- PN2Cl5 (#1): HSE06+D3 mean atomic volume 28.9 Å³ per atom
- Ca2AsI (P3m1): SCAN mean atomic volume 34.3 Å³ per atom; vs experiment: Ca2AsI (R-3m): volume 31.10 Å³/atom (diffraction)